When Be4IrIn (#216) is calculated with DFT-LDA, the V/N is 10 Å³/atom.
We ran LAK on Hf3Zn2Ga (#123) and found that its V/N is 19 Å³/atom.
When Pt5Au (P4/mmm) (+1.2% biaxial strain in the (001) plane) is calculated with EAM (force field), the V/N is 16 Å³/atom.
When CSi3 (#12) is calculated with HSE, the V/N is 15 Å³/atom.
When SrCa2SSe2 (#71) (-2.4% equibiaxial strain in (001)) is calculated with r²SCAN, the V/N is 26 Å³/atom.
We ran DFT-LDA on In4AlPAs4 (#160) and found that its V/N is 26 Å³/atom.
We ran MACE-MPA-0 (machine-learned potential) on NiAs-type RhBi (#194) and found that its V/N is 21 Å³/atom. Measurements on it find a volume of 20.55 Å³/atom (diffraction).
When silicon carbide (#187) ([0001] axis strained uniaxially by -1%) is calculated with GFN1-xTB (tight binding), the V/N is 16 Å³/atom. Experiment gives unstrained SiC (R3m) a volume of 10.35 Å³/atom (diffraction).